First-principles data

formula; space group; case; functional; result; experiment
GeAsSe; Pnna; -; r²SCAN+D4; compression modulus 26 GPa; -
Ca2MgCu2; C2/c; -; r²SCAN; "D_calc 3.33 g/cm^3; signed distance to the hull of all other phases (positive above) 15 meV atom⁻¹; E_coh 2.84 eV/atom; DOS at the Fermi level 0.53 per eV per atom"; -
Rb2Ba3I8; C2/m; -; HSE; computed energy gap 4.97 eV; -
CaZr(BO3)2; R-3; -; r²SCAN+rVV10; total magnetic moment per atom 0.00 μB per atom; -
ordered CuGaTe0.5Se1.5; C2; -; HSE; total magnetic moment per atom 0.00 μB per atom; -
alpha-BiBr; C2/m; -; HSE; "computed minimum direct band gap 1.01 eV; computed E_gap with SO coupling 0.00 eV"; band gap = 0.22 eV (infrared absorption at room temperature)
CoGa15Si16O48; P31m; -; HSE; computed energy gap 2.15 eV; -
Y2Si; Cmcm; (011) surface; r²SCAN; work function φ 3.39 eV; -